Simulation summary

Calculations on Ag2AsPSe2 (P2_1/m) ((1,1) superlattice) with PET-MAD-S 1.6 (machine-learned potential) yield an E_form of -0.08 eV per atom.
Calculations on In3Ni2 (P-3m1) with GGA-PBEsol yield an E_form of -0.20 eV per atom. Experimentally, it has a formation enthalpy of -103.6 kJ/mol (298.15 K, experimental value quoted from Schmid).
Calculations on an isolated sheet of SnAsSe3 with r²SCAN (remark: doubtful: it includes the strain energy of another functional's geometry) yield an E_form of -0.20 eV per atom.
With r²SCAN, we obtain for Mo3Cr3Si2 (R-3) ((2,2) superlattice) an E_form of -0.18 eV per atom.
With GGA-PBEsol, we obtain for Ba4ZnCd (P4/mmm) (1 + 1 superlattice) an E_form of -0.17 eV per atom.
With PET-OMAD-S (machine-learned potential), we obtain for TiZrGe (P4/nmm) an E_form of -0.82 eV per atom.
Calculations on Fe2WMoTa4 (P4/mmm) ((1,1) superlattice) with MACE-MPA-0 (machine-learned potential) yield an E_form of -0.15 eV per atom.
With DFT-LDA, we obtain for ordered Ba0.5Sr0.5O2 (C2/m) ((1,1) superlattice) (remark: doubtful: it includes the strain energy of another functional's geometry) an E_form of -2.21 eV per atom.